HSE run on alpha-Sr3(PO4)2 in R-3m (remark: without LO-TO splitting) finished: maximum zone-center phonon frequency (no LO-TO splitting) = 1089 cm⁻¹ [experiment: highest zone-centre phonon 1071 cm⁻¹ (powder, Raman)]
r²SCAN run on Sm2O2(CO3) in C2/c (remark: without LO-TO splitting) finished: maximum zone-center phonon frequency (no LO-TO splitting) = 1592 cm⁻¹
r2SCAN+U run on Ba3Mo2O9 in R-3c (remark: without LO-TO splitting) finished: maximum zone-center phonon frequency (no LO-TO splitting) = 845 cm⁻¹
r²SCAN run on Mg31Zn8GeO40 in P4/m (remark: without LO-TO splitting) finished: maximum zone-center phonon frequency (no LO-TO splitting) = 626 cm⁻¹
HSE run on LaHfTaO6 in P212121 (remark: without LO-TO splitting) finished: maximum zone-center phonon frequency (no LO-TO splitting) = 860 cm⁻¹
HSE run on bixbyite-type Al2O3 (remark: without LO-TO splitting) finished: maximum zone-center phonon frequency (no LO-TO splitting) = 826 cm⁻¹ [experiment: Al2O3 (corundum, R-3c): highest zone-centre phonon 751 cm⁻¹ (ceramic, Raman backscattering)]
r2SCAN+rVV10 run on LiInHfZrS6 in C2/c (remark: without LO-TO splitting) finished: maximum zone-center phonon frequency (no LO-TO splitting) = 410 cm⁻¹
r²SCAN run on Y2GaAlO6 in P21/c (remark: without LO-TO splitting) finished: maximum zone-center phonon frequency (no LO-TO splitting) = 706 cm⁻¹
r²SCAN run on YHfTaO6 in P21/c (remark: without LO-TO splitting) finished: maximum zone-center phonon frequency (no LO-TO splitting) = 825 cm⁻¹
r²SCAN run on Ba2SrIrO6 in C2/m (remark: without LO-TO splitting) finished: maximum zone-center phonon frequency (no LO-TO splitting) = 755 cm⁻¹
HSE run on LaAsO4 in I41/a (remark: without LO-TO splitting) finished: maximum zone-center phonon frequency (no LO-TO splitting) = 847 cm⁻¹
r²SCAN run on Sc2HfO5 in Cmc21 (remark: without LO-TO splitting) finished: maximum zone-center phonon frequency (no LO-TO splitting) = 740 cm⁻¹